Ag3Mo2O8 (P-1); r²SCAN; cell volume per atom 13 A^3/atom
BaSbSc (I4/mmm); PBE; cell volume per atom 33 A^3/atom
BaPtSr (F-43m); PBE; cell volume per atom 36 A^3/atom
Hf3KSb2 (P4/mmm); r²SCAN+rVV10; cell volume per atom 26 A^3/atom
UMg2Rh2 (I4/mmm); r²SCAN; cell volume per atom 18 A^3/atom
BiNpO (P4/nmm); r²SCAN; cell volume per atom 23 A^3/atom
C2CoSm (Amm2); r²SCAN; cell volume per atom 13 A^3/atom
B4HfMg3 (P-6m2); r²SCAN; cell volume per atom 13 A^3/atom
CGdGeRu2 (Cmcm); r²SCAN; cell volume per atom 16 A^3/atom
CGa2Hf2 (P-3m1); r²SCAN; cell volume per atom 16 A^3/atom
zinc-blende GeSi; r²SCAN+rVV10; cell volume per atom 21 A^3/atom
Cu12La7O36Sr5 (P-42m); r²SCAN; cell volume per atom 11 A^3/atom
ScHfF7 (P42mc); r²SCAN; cell volume per atom 14 A^3/atom
LiPo5Zn4 (I-4); r²SCAN+rVV10; cell volume per atom 31 A^3/atom
AsPRh6Si (Imm2); r²SCAN; cell volume per atom 15 A^3/atom
BaCoGd2O5 (Immm); r²SCAN+U; cell volume per atom 14 A^3/atom; vs expt.: volume = 14.26 Å³/atom (diffraction)
VRh (P4/mmm); r²SCAN; cell volume per atom 13 A^3/atom; vs expt.: volume = 13.58 Å³/atom (diffraction)
Br3RbSn (Cmc21); r²SCAN+rVV10; cell volume per atom 34 A^3/atom
Au6CsCu3 (Cmmm); PBE; cell volume per atom 24 A^3/atom
post-perovskite CaO3Pt; r²SCAN; cell volume per atom 11 A^3/atom; vs expt.: volume = 11.40 Å³/atom (diffraction)
AsHgTe2Zr2 (P-3m1); r²SCAN; cell volume per atom 28 A^3/atom
Tl3InCl4 (Pm-3m); r²SCAN+rVV10; cell volume per atom 32 A^3/atom
Cu11Sb3 (Amm2); r²SCAN; cell volume per atom 14 A^3/atom; vs expt.: volume = 13.92 Å³/atom (diffraction)
Co2DySi2 (I4/mmm); r²SCAN; cell volume per atom 14 A^3/atom; vs expt.: volume = 15.10 Å³/atom (diffraction)
Hf2N (P-3m1); r²SCAN; cell volume per atom 16 A^3/atom
B1 SeY; r²SCAN+rVV10; cell volume per atom 24 A^3/atom; vs expt.: volume = 23.76 Å³/atom (diffraction)
AsPmRh (I41md); r²SCAN; cell volume per atom 21 A^3/atom
CdHfO3 (R-3); r²SCAN; cell volume per atom 13 A^3/atom
AlGeHSr (R-3m); r²SCAN+rVV10; cell volume per atom 21 A^3/atom
Li2PtCl6 (P-31m); vdW-DF-cx; cell volume per atom 22 A^3/atom
LaZrPt (P4/nmm); r²SCAN; cell volume per atom 26 A^3/atom
Li3S4Sb (P-43m); r²SCAN+rVV10; cell volume per atom 28 A^3/atom